DFT results

| Crystal | Symmetry | System | lab value | Method | Result |
|---|---|---|---|---|---|
| Sr2ZrRuO6 | Amm2 | at 2 GPa | - | PBEsol | a-axis lattice constant 8.026 Å; lattice parameter b 5.677 Å; lattice parameter c 5.676 Å; D_calc 5.952 g cm⁻³; average nearest-neighbor distance 2.144 Å; average nearest-neighbor distance at the 4-coordinate Ru site 1.979 Å |
| Sr2VNbO6 | P4/mmm | - | - | PBE | a-axis lattice constant 5.629 Å; lattice parameter c 3.983 Å; D_calc 5.461 g cm⁻³; average nearest-neighbor distance 2.152 Å; shortest V–X distance (X in the first shell) 1.992 Å; longest V–X distance (X = first-shell neighbor) 1.996 Å |
| Na10GdSn12 | I-43m | - | - | PBE+U | a-axis lattice constant 11.29 Å |
| Na2AgI3 | P-3m1 | - | - | PBEsol | a-axis lattice constant 4.423 Å; lattice parameter c 10.84 Å; D_calc 4.833 g cm⁻³; average nearest-neighbor distance 3.098 Å; shortest I–X distance (X in the first shell) 3.022 Å; longest I–X distance (X = first-shell neighbor) 3.194 Å |
| MnFePtCo9 | P3m1 | +1% biaxial strain in the (0001) plane | - | PBE | a-axis lattice constant 5.132 Å; lattice parameter c 6.194 Å; D_calc 9.828 g cm⁻³; average nearest-neighbor distance 2.516 Å; shortest Pt–X distance (X in the first shell) 2.558 Å; longest Pt–X distance (X = first-shell neighbor) 2.567 Å |
| Sr6Pr2Fe4O15 | C2 | - | - | PBE+U | a-axis lattice constant 18.61 Å; lattice parameter b 5.995 Å; lattice parameter c 7.965 Å; angle between the a and c axes of the conventional cell 90.20 ° |
| Fe2PBr | R-3m | at 3 GPa | - | PBEsol | a-axis lattice constant 3.390 Å; lattice parameter c 16.98 Å; D_calc 6.563 g cm⁻³; average nearest-neighbor distance 2.305 Å; shortest Br–X distance (X in the first shell) 2.736 Å; longest Br–X distance (X = first-shell neighbor) 2.736 Å |
| Au5Sn | R32 | - | a = 5.092, c = 14.333 Å (diffraction), density = 17.08 g/cm³ (ζ', hcp) | PBE | a-axis lattice constant 5.192 Å; lattice parameter c 14.57 Å; D_calc 16.16 g cm⁻³; average nearest-neighbor distance 2.948 Å; shortest Sn–X distance (X in the first shell) 2.993 Å; longest Sn–X distance (X = first-shell neighbor) 2.998 Å |
| elpasolite Cs2LiLaCl6 | - | - | a = 10.724 Å (elpasolite (cubic K2NaAlF6 type), powder X-ray diffraction); Cs2LiLaCl6 (elpasolite, Fm-3m): density = 3.3 g/cm³ (single crystal, Ce-doped) | r2SCAN | a-axis lattice constant 10.73 Å; D_calc 3.360 g cm⁻³; average nearest-neighbor distance 2.850 Å |
| Zr2VRu3Si3 | Amm2 | - | - | PBE | a-axis lattice constant 3.665 Å; lattice parameter b 11.22 Å; lattice parameter c 6.683 Å; D_calc 7.501 g cm⁻³; average nearest-neighbor distance 2.530 Å |
| WMo | Ama2 | - | - | r2SCAN | a-axis lattice constant 5.034 Å; lattice parameter b 7.146 Å; lattice parameter c 7.148 Å; D_calc 14.45 g cm⁻³; average nearest-neighbor distance 2.596 Å; shortest W–X distance (X in the first shell) 2.526 Å |
| CdNi3O4 | Pm-3m | - | - | PBEsol | a-axis lattice constant 4.331 Å; D_calc 7.203 g cm⁻³; average nearest-neighbor distance 2.166 Å |
| Ga2AlN3 | P3m1 | +1.5% biaxial strain in the (0001) plane | - | PBE | a-axis lattice constant 3.236 Å; lattice parameter c 15.41 Å; D_calc 4.952 g cm⁻³; average nearest-neighbor distance 1.949 Å; shortest Ga–X distance (X in the first shell) 1.972 Å; longest Ga–X distance (X = first-shell neighbor) 1.989 Å |
| TaNbMo2As4 | Pm | -1.2% biaxial strain in the (001) plane | - | PBE | a-axis lattice constant 6.044 Å; lattice parameter b 3.414 Å; lattice parameter c 6.607 Å; D_calc 9.323 g cm⁻³; average nearest-neighbor distance 2.549 Å; shortest Ta–X distance (X in the first shell) 2.573 Å |
| HfZrO4 | Pmmn | - | - | PBEsol | a-axis lattice constant 3.569 Å; lattice parameter b 3.569 Å; lattice parameter c 10.31 Å; D_calc 8.440 g cm⁻³; average nearest-neighbor distance 2.067 Å |
| GaAl2Sb3 | P3m1 | at 2 GPa | - | PBEsol | a-axis lattice constant 4.300 Å; lattice parameter c 10.53 Å; D_calc 4.816 g cm⁻³; average nearest-neighbor distance 2.629 Å; shortest Al–X distance (X in the first shell) 2.634 Å; longest Al–X distance (X = first-shell neighbor) 2.642 Å |